First-principles data

Calculations on PbCdS2 [P3m1] with mBJ yield a calculated minimum vertical band gap of 2.748 eV.
Calculations on BaSrLaTaO6 [Cm] with mBJ yield a calculated minimum vertical band gap of 5.159 eV.
With HSE12, we obtain for lanthanum ferrite [Imma] a calculated minimum vertical band gap of 4.503 eV and a largest on-site spin moment of 4.148 Bohr magnetons. In experiments on LaFeO3 (Pnma), the ordered moment is 4 μB (for Fe, 290 K, neutron powder diffraction).
With GLLB-SC, we obtain for InGaS3 [Cmc21] (-0.5% uniaxial strain along [001]) a calculated minimum vertical band gap of 3.382 eV. In the lab, unstrained InGaS3 (P61) shows a band gap of 2.73 eV (imaging spectroscopic ellipsometry).
With mTASK, we obtain for BeMg3S4 [I-42m] (on the lattice of BeCd3S4) a calculated minimum vertical band gap of 5.953 eV.
Calculations on Rb2Pt4SeS5 [Cm] with evGW0@r²SCAN yield a calculated minimum vertical band gap of 2.290 eV.
Calculations on H2Ca2O3 [P-3m1] (+0.8% uniaxial strain along [11-20]) with ωB97X yield a calculated minimum vertical band gap of 10.36 eV and a median of the optical transition energies of 16.93 eV.
With mBEEF, we obtain for NaLi2AcSb2 [P-3m1] a calculated minimum vertical band gap of 1.376 eV.
With HSE, we obtain for CdGa4Sb4Se [R3m] (+0.8% biaxial strain in the (0001) plane) a calculated minimum vertical band gap of 0.724 eV, a total energy per atom referenced to zero strain of 1.129 meV/atom and an average of the two in-plane principal stresses (tension taken as positive) of 0.928 GPa.
With r²SCAN+rVV10+SOC, we obtain for C3HClTe3 [P21/c] a calculated minimum vertical band gap of 1.187 eV.
Calculations on MgV2O2F8 [C2/m] (at 1 GPa) with DD-RSH-CAM yield a calculated minimum vertical band gap of 9.305 eV.
With HSE, we obtain for Mg3HgS4 [P-43m] a calculated minimum vertical band gap of 3.009 eV and a direction-averaged hole mass m_h (harmonic mean) of 0.567 m₀.
Calculations on PbCd2STe2 [Imm2] (+1.5% biaxial strain in the (001) plane) with DD-PBE0 yield a calculated minimum vertical band gap of 1.829 eV.
With TM, we obtain for Cu2HgSiS3Se [Cm] a calculated minimum vertical band gap of 0.487 eV.
Calculations on Ag2HgSnSSe3 [Cm] with HSE yield a calculated minimum vertical band gap of 0.452 eV and a direction-averaged hole mass m_h (harmonic mean) of 0.177 m₀.
With rev-vdW-DF2, we obtain for carbon dioxide-III [Cmce] a calculated minimum vertical band gap of 6.892 eV.
With rev-vdW-DF2, we obtain for BiAs5Se6Te3 [P3m1] (on the lattice of BiSb5Se6Te3) (remark: doubtful: the gap is so narrow that the bands may be crossed or inverted) a calculated minimum vertical band gap of 0.197 eV.
Calculations on Sr3Ga2As4 [C2/m] (+1% uniaxial strain along [010]) with HSE (remark: doubtful) yield a calculated minimum vertical band gap of 0.478 eV.
With BEEF-vdW, we obtain for Mg2Sc2S3Te2 [P-3m1] a calculated minimum vertical band gap of 1.999 eV.
With HSE, we obtain for CsCaSbCl6 [P312] a calculated minimum vertical band gap of 4.463 eV.
Calculations on SrYNaSe3 [Cmcm] with HSE yield a calculated minimum vertical band gap of 2.628 eV.
Calculations on C14H16Cl2N2O6 [P-1] (-2.4% biaxial strain in the (100) plane) with DD-r²SCANH yield a calculated minimum vertical band gap of 4.119 eV.
Calculations on CsRb2TcO4 [I-42m] with TASK (remark: doubtful: the cells may be in different spin or electronic states, so their differences needn't come from the stated change) yield a calculated minimum vertical band gap of 1.387 eV.
Calculations on Ga3Al2As5 [I-4m2] with HSE (remark: doubtful: the k-mesh, or the interpolation on it, may be too coarse) yield a calculated minimum vertical band gap of 1.842 eV. As measured, Al0.40Ga0.60As (alloy, F-43m) has a band gap of 1.92 eV (film, 296 K, band-edge photoluminescence peak energy, composition by AES).
Calculations on ZrFeCoGa [F-43m] with r²SCAN (remark: doubtful: the gap is so narrow that the bands may be crossed or inverted) yield a calculated minimum vertical band gap of 0.112 eV.
With r²SCAN, we obtain for Pb2AlTaO6 [P4/mmm] a calculated minimum vertical band gap of 1.858 eV.
With revPBE0, we obtain for SiH4 [I-43m] (-2.4% biaxial strain in the (111) plane) a calculated minimum vertical band gap of 9.166 eV.
With HSE, we obtain for La2TaNbO8 [P2] (+2.25% shear strain between [100] and [010]) a calculated minimum vertical band gap of 5.376 eV, a direction-averaged hole mass m_h (harmonic mean) of 1.795 m₀, a total energy per atom referenced to zero strain of 1.254 meV/atom and a tangential stress of 1.297 GPa.
Calculations on Rb2SeBr6 [Fm-3m] (on the lattice of Rb2SeCl6) with HSEsol yield a calculated minimum vertical band gap of 2.552 eV and a direction-averaged hole mass m_h (harmonic mean) of 1.066 m₀.
With HSE, we obtain for CsNa2AsSe4 [I-42m] a calculated minimum vertical band gap of 2.442 eV and a direction-averaged hole mass m_h (harmonic mean) of 1.536 m₀.
Calculations on CdInGaGeN4 [I-4] (-3% uniaxial strain along [100]) with HSE yield a calculated minimum vertical band gap of 1.865 eV, a direction-averaged hole mass m_h (harmonic mean) of 0.368 m₀, a total energy per atom referenced to zero strain of 5.109 meV/atom and a uniaxial stress (tension positive) of -3.982 GPa.
Calculations on ZnAlSbSe [R3m] with HSE yield a calculated minimum vertical band gap of 0.954 eV and a direction-averaged hole mass m_h (harmonic mean) of 0.226 m₀.